{"compound": "CdInNi2Zr", "space_group": "Cmmm, #65", "method": "DFT-PBEsol", "electronic DOS in a window of about ±0.4 eV centered on the Fermi energy [states/eV per atom]": 0.617}
{"compound": "O8Ti3Zr", "space_group": "I-42m, #121", "method": "DFT-r2SCAN", "remark": "doubtful: the cell and its end members may not have kept one structure", "excess enthalpy over a mechanical mixture of P42/nmc ZrO2 and P42/nmc TiO2 [meV per atom]": -5.288}
{"compound": "(001) tetragonal BH4Na surface", "space_group": "P42/nmc, #137", "system": "5.8 Å thick film", "method": "DFT (LDA)", "ionisation energy [eV]": 6.88}
{"compound": "MgHg2Te3", "space_group": "I-4m2", "system": "(100) surface, 9.2 Å film", "method": "DFT-PBE", "ionisation energy [eV]": 5.18}
{"compound": "(100) MoSi4W surface", "space_group": "Cmmm, #65", "system": "9.0 Å thick film", "method": "DFT-r2SCAN", "remark": "doubtful: it includes the strain energy of another functional's geometry", "surface formation energy [J m-2]": 2.33}
{"compound": "Ge3Si", "space_group": "P63mc", "system": "(10-10) surface, 7.0 Å film, hydrogen-capped", "method": "PW91", "ionisation energy [eV]": 4.65}
{"compound": "Co9Ta2Ti", "space_group": "Cmmm, #65", "method": "DFT (LDA)", "computed energy gap [eV]": 0.00}
{"compound": "FeO3Sb", "space_group": "R3c, #161", "system": "lead-on-antimony substitution, 1 of 6 replaced", "method": "DFT-HSE06", "computed width of the largest electronic gap close to E_F [eV]": 1.230, "computed energy gap between occupied and unoccupied states [eV]": 0.000}
{"compound": "F6KMg2Na", "space_group": "P4/mmm, #123", "system": "rubidium-on-potassium substitution, 1 of 4 replaced", "method": "PBE+D4", "energy of substitution [eV]": 0.19}
{"compound": "Al3AsP2", "space_group": "P3m1, #156", "system": "neutral phosphorus antisite on the aluminum site (next to 4 P), supercell size: 24 atoms, reference: pure elements", "method": "DFT-r2SCAN", "remark": "doubtful: it includes the strain energy of another functional's geometry", "E_form [eV]": 3.31}
{"compound": "(001) C49 Si2Zr surface", "system": "9.2 Å thick film", "method": "DFT-PBE", "electronic DOS in a window of about ±0.2 eV centered on the Fermi energy [states/eV per atom]": 0.383}
{"compound": "GaInTe2", "space_group": "Pm, #6", "system": "2D sheet, number of layers: 1", "method": "PBE+D3(BJ)", "cleavage energy [J m-2]": 0.31}
{"compound": "Rh2P", "space_group": "Fm-3m", "method": "DFT-PBEsol", "cell volume per atom [Å³ per atom]": 13.7, "expt.": "volume 13.90 Å³/atom (diffraction)"}
{"compound": "A-La2O3", "method": "DFT-PBEsol", "cell volume per atom [Å³ per atom]": 16.0, "expt.": "La2O3 (Ia-3): volume 18.62 Å³/atom (diffraction)"}
{"compound": "SeTeZn2", "space_group": "P3m1, #156", "method": "PET-OMAD-S (machine-learned potential)", "remark": "without LO-TO splitting", "top zone-centre optical mode [cm-1]": 210}
{"compound": "spinel CdGa2O4", "method": "DFT-PBE", "shear modulus (VRH average) [GPa]": 54.32, "Hill-averaged Young's modulus [GPa]": 145.9, "c11 [GPa]": 193.2, "c12 [GPa]": 136.0, "c44 [GPa]": 83.35}